Computed values

We ran DFT (LDA) on RbNa5S6 (space group Amm2, #38) (+3% equibiaxial strain in (010)) and found that its volume per atom is 23 Å³/atom. We ran DFT (LDA) on α-cobalt metal (space group P6_3/mmc, #194) and found that its volume per atom is 10 Å³/atom. Measurements on Co (P63/mmc) find a volume of 11.07 Å³/atom (diffraction). When LiMg2Ag (space group Fm-3m) (+0.75% uniaxial strain along [111]) is calculated with DFT (r2SCAN), the volume per atom is 18 Å³/atom. We ran rev-vdW-DF2 on Sb2RuCoO6 (space group P4mm, #99) (under 4 GPa pressure) and found that its volume per atom is 12 Å³/atom. When PdPtMn2 (space group F-43m, #216) is calculated with MACE-MPA-0 (machine-learned potential) (remark: not the ground state), the volume per atom is 15 Å³/atom. When body-centered cubic elemental lithium is calculated with DFT-PBEsol (remark: doubtful: the k-mesh, or the interpolation on it, may be too coarse), the volume per atom is 20 Å³/atom. When it is measured, the volume is 21.61 Å³/atom (293 K, diffraction). When TaNbSeSTe2 (space group P3m1, #156) is calculated with r2SCAN+D3(BJ), the volume per atom is 24 Å³/atom. When AlB2-type CaSi2 (space group P6/mmm) is calculated with LAK, the volume per atom is 20 Å³/atom. As measured, CaSi2 (P-3m1) has a volume of 22.25 Å³/atom (diffraction). When Ga2AlP2Sb (space group Imm2, #44) (-1.5% equibiaxial strain in (001)) is calculated with CHGNet 0.3.0 (machine-learned potential), the volume per atom is 23 Å³/atom. We ran DFT-PBE on potassium aluminium tetrafluoride (space group I-4m2, #119) and found that its volume per atom is 17 Å³/atom. Experimentally, KAlF4 (P4/mbm) has a volume of 13.05 Å³/atom (diffraction). When In4GaAlAs6 (space group Cm, #8) (under 2 GPa pressure) is calculated with DFT (r2SCAN), the volume per atom is 26 Å³/atom. When Li2PbSb2O7 (space group I4/mmm, #139) is calculated with DFT (r2SCAN), the volume per atom is 12 Å³/atom.